C18H18O4 (P-1): calculated and measured properties

Volume
- calculated, r2SCAN+rVV10: 8.84 Å³/atom
- expt.: 9.37 Å³/atom (190 K, diffraction)